1. rhombohedral ordered Hg₀.₄Cd₀.₆S₀.₈Te₀.₂ (space group R3m, #160), +2.25% biaxial strain in the (10-10) plane: Stillinger-Weber (force field) mean atomic volume 27.1 Å³ per atom
2. MnFe5PtPd (space group Amm2): PBEsol+SOC net magnetization 2.18 μ_B/atom
3. cubic intermetallic TaIr₂ (space group Fd3̄m, #227): r2SCAN crystallographic density Dx 19.75 g/cm3, average nearest-neighbor distance 2.709 Å, lattice parameter a 7.245 Å, average of the 6 shortest interatomic distances from the Ir site 2.562 Å
4. monoclinic RuPN (space group P2₁/c, #14): PET-OMat-S (machine-learned potential) speed of sound (shear waves, polycrystal) 4.626 km s⁻¹, θD from the mean sound velocity 670.8 K
5. Hf5C4O (space group R-3m), -1% uniaxial strain along [11-20]: r2SCAN electronic DOS in a window of about ±0.2 eV centered on the Fermi energy 0.265 states/eV per atom, total energy per atom referenced to zero strain 1.694 meV per atom, tension-positive uniaxial stress -4.362 GPa
6. BaYPt4 (space group F-43m): PBEsol+SOC electronic DOS in a window of about ±0.2 eV centered on the Fermi energy 0.724 states/eV per atom
7. rhombohedral Sc₂SbS (space group R3̄m, #166): r²SCAN+SOC electronic DOS in a window of about ±0.2 eV centered on the Fermi energy 0.460 states/eV per atom
8. tetragonal intermetallic NbCrIr₆ (space group P4/mmm, #123): PBEsol+DMFT largest paramagnetic-state d-shell local moment at long times 1.480 μB, largest instantaneous d-shell moment m_inst 2.486 μB, quasiparticle mass renormalisation 1.905
9. orthorhombic Zr₂N₂Te (space group Immm, #71): LDA ΔEf -1.66 eV/atom
10. Pd2CoSn4 (space group C2/m), +3% biaxial strain in the (001) plane: r2SCAN distance from palladium to the furthest atom in its first coordination sphere 3.575 Å, strain along the (001) plane normal -3.739 %
11. orthorhombic ordered W₀.₂₅Mo₀.₇₅S₁.₅Se₀.₅ (space group Imm2, #44), at 2 GPa: r²SCAN+rVV10 mean atomic volume 18.0 Å³ per atom
12. orthorhombic dicalcium cuprate (Ca₂CuO₃) (space group Immm, #71), at 10 GPa: WC mean atomic volume 11.5 Å³ per atom [expt.: Ca2CuO3 (Immm) at ambient pressure: volume 12.56 Å³/atom (diffraction)]
13. orthorhombic magnesium silver zinc sulfide MgAgZn₂S₄ (space group Ama2, #40): mBEEF electronic DOS in a window of about ±0.4 eV centered on the Fermi energy 0.392 states/eV per atom
14. orthorhombic Au₂GeSe₃ (space group Cmc2₁, #36), +1.5% biaxial strain in the (100) plane: r²SCAN+D3(BJ) mean atomic volume 25.8 Å³ per atom
15. dhcp aluminum (space group P6₃/mmc, #194), +2.25% biaxial strain in the (0001) plane: r2SCAN electronic DOS in a window of about ±0.2 eV centered on the Fermi energy 0.353 states/eV per atom, Fermi velocity averaged over the Fermi surface 13.75 10⁵ m/s, total energy per atom referenced to zero strain 9.294 meV per atom, average of the two in-plane principal stresses (tension taken as positive) 3.592 GPa
16. tetragonal intermetallic Fe₇Sn (space group I4/mmm, #139), -3% uniaxial strain along [001]: r2SCAN net magnetization 2.22 μ_B/atom
17. LaNi2In (space group Amm2): r2SCAN ΔEf -0.35 eV/atom
18. tetragonal platinum(II) sulfide, -0.75% biaxial strain in the (001) plane: PBEsol mean atomic volume 18.1 Å³ per atom [expt.: unstrained PtS (P42/mmc): volume 18.36 Å³/atom (diffraction)]
19. rhombohedral vanadium chromium germanide V₃Cr₃Ge₂ (space group R32, #155), +0.8% biaxial strain in the (0001) plane: PBEsol mean atomic volume 12.3 Å³ per atom
20. monoclinic Zn₅Mg₂STe₆ (space group Cm, #8): r2SCAN direction-averaged hole mass mh (harmonic mean) 0.401 m_0
21. monoclinic intermetallic SrSn₂ (space group C2/m, #12): PBEsol electronic DOS in a window of about ±0.4 eV centered on the Fermi energy 0.161 states/eV per atom, highest Γ-point phonon frequency of the simulation cell 161.4 cm-1
22. monoclinic HgSn₂C₃N₆ (space group C2/m, #12): r2SCAN electron band mass 0.53 m_0
23. ZrNi2Cu (space group I4/mmm): RPA@r²SCAN ΔEf -0.31 eV/atom
24. monoclinic HgLi₂GeS₃Se (space group Cc, #9): HSE06 energy relative to the Cm ordering 8.548 meV per atom